Compound & Space group & Case & Method & Remark & Result & experimental value \\
\hline
CsH & Pm-3m & +1% biaxial strain in the (111) plane & PBEsol & - & theoretical E$_{g}$ (direct) 2.467 eV & CsH (Fm-3m): band gap 4.4 eV (at zero pressure) \\
CuP$_{2}$Se$_{6}$Y & P-31c & - & HSE06+D3(BJ) & - & theoretical E$_{g}$ (direct) 1.950 eV & - \\
SbInO3 & Pnma & - & evGW0@r²SCAN & - & theoretical E$_{g}$ (direct) 3.223 eV & - \\
AsB$_{7}$N$_{3}$P$_{3}$ & Imm2 & +2.4% uniaxial strain along [001], other dimensions held & PBEsol & - & theoretical E$_{g}$ (direct) 0.200 eV & - \\
As$_{3}$CuGe$_{2}$ & Cc & - & HSE06 & - & theoretical E$_{g}$ (direct) 0.159 eV & - \\
Cd2Mg3Te5 & I-4m2 & - & LDA & - & theoretical E$_{g}$ (direct) 1.377 eV & - \\
MoSSe$_{3}$W & Pm & +1.6% uniaxial strain along [010], other dimensions held & PBE0@PBE & - & theoretical E$_{g}$ (direct) 2.436 eV & - \\
AuCuBr$_{6}$ (gold copper bromide) & R-3 & - & HSE06 & doubtful & theoretical E$_{g}$ (direct) 0.472 eV & - \\
C$_{16}$H$_{2}$Br$_{2}$F$_{10}$N$_{4}$ & P-1 & at 6 GPa & LDA & - & theoretical E$_{g}$ (direct) 1.649 eV & - \\
HfN$_{2}$OTi & I4mm & - & HSE06 & - & theoretical E$_{g}$ (direct) 2.581 eV; VRH shear modulus G 49.36 GPa; Hill Young's modulus E$_{H}$ 135.5 GPa; second-order elastic constant C$_{11}$ 225.5 GPa; second-order elastic constant C$_{12}$ 159.4 GPa; second-order elastic constant C$_{13}$ 133.4 GPa & - \\
C8H6BrN3O2 & P-1 & - & HSE06+D3(BJ) & - & theoretical E$_{g}$ (direct) 4.008 eV & - \\
Ba$_{6}$HfZr$_{3}$O$_{14}$ (barium hafnium zirconium oxide) & Amm2 & - & HSE06 & - & theoretical E$_{g}$ (direct) 4.763 eV & - \\
AsB$_{4}$P$_{3}$ & P3m1 & +2.4% shear strain between [11-20] and [1-100] & WC & - & theoretical E$_{g}$ (direct) 2.167 eV & - \\
fluorosilane & P2$_{1}$/c & - & DD-r²SCANH & - & theoretical E$_{g}$ (direct) 10.56 eV & - \\
F$_{6}$NO$_{2}$P & C2/m & - & LDA & - & theoretical E$_{g}$ (direct) 3.411 eV & - \\
C$_{28}$H$_{24}$N$_{2}$O$_{4}$S$_{4}$ & P-1 & - & HSEsol & - & theoretical E$_{g}$ (direct) 1.931 eV & - \\
C$_{14}$Cl$_{8}$S$_{2}$ & P2$_{1}$/c & - & rVV10 & - & theoretical E$_{g}$ (direct) 2.068 eV & - \\
Ga$_{2}$In$_{2}$SSe$_{3}$ & Fmm2 & - & HSE06 & - & theoretical E$_{g}$ (direct) 0.364 eV & - \\
KCa$_{2}$BiO$_{5}$ (potassium calcium bismuth oxide) & Immm & - & HSE06 & doubtful: two programs disagree under PBEsol & theoretical E$_{g}$ (direct) 3.083 eV; hole eff. mass (directional harmonic avg.) 2.222 m_e & - \\
SrBi$_{2}$O$_{4}$ (strontium bismuth oxide) & C2/m & -3% biaxial strain in the (100) plane, other dimensions held & BLYP+D3 & - & theoretical E$_{g}$ (direct) 2.919 eV & - \\
Pb3ZrTi2O9 & Pm & +1.6% uniaxial strain along [001] & r²SCAN & - & theoretical E$_{g}$ (direct) 2.627 eV & - \\
Ag2PdO2 & Immm & - & r²SCAN+rVV10 & - & theoretical E$_{g}$ (direct) 1.111 eV & - \\
copper aluminum ditelluride & I-42d & -0.75% uniaxial strain along [001] & PBEsol & - & theoretical E$_{g}$ (direct) 1.143 eV & unstrained CuAlTe2 (I-42d): band gap 2.06 eV (approximate) \\
tantalum pentoxide & Pmma & - & r²SCAN & - & theoretical E$_{g}$ (direct) 3.120 eV & Ta2O5 (Amm2): band gap 4.0 eV (powder, diffuse reflectance) \\
C14H4S12 & P-1 & - & GW (G₀W₀@r²SCAN) & - & theoretical E$_{g}$ (direct) 2.755 eV & - \\
Ta4Ir5Sb5 & I-4 & - & revM11 & - & theoretical E$_{g}$ (direct) 6.494 eV & - \\
In$_{4}$SSe$_{5}$ & C2/m & - & HSE06 & doubtful & theoretical E$_{g}$ (direct) 0.554 eV & - \\
As$_{2}$CdGe$_{2}$P$_{2}$Zn & C2 & - & GLLB-SC & - & theoretical E$_{g}$ (direct) 0.962 eV & - \\
cubic hafnium(IV) nitride & I-43d & +2.4% uniaxial strain along [111] & vdW-DF-cx & - & theoretical E$_{g}$ (direct) 0.931 eV & unstrained Hf3N4 (cubic Th3P4 type, I-43d): band gap 1.8 eV (nearly direct; spectroscopy combined with theory, soft X-ray spectroscopy) \\
C40 chromium disilicide & P6$_{2}$22 & -1% uniaxial strain along [0001] & HSE06 & - & theoretical E$_{g}$ (direct) 1.446 eV & unstrained CrSi2 (P6222): smallest direct gap 0.67 eV (optical absorption) \\
C$_{4}$H$_{4}$O$_{2}$ & P2$_{1}$ & +3% biaxial strain in the (001) plane, other dimensions held & rVV10 & - & theoretical E$_{g}$ (direct) 3.477 eV & - \\
ZrTiO4 & P-421m & -1% uniaxial strain along [001] & LDA & - & theoretical E$_{g}$ (direct) 2.342 eV & unstrained ZrTiO4 (alloy, Pbcn): band gap 3.65 eV (diffuse reflectance at room temperature) \\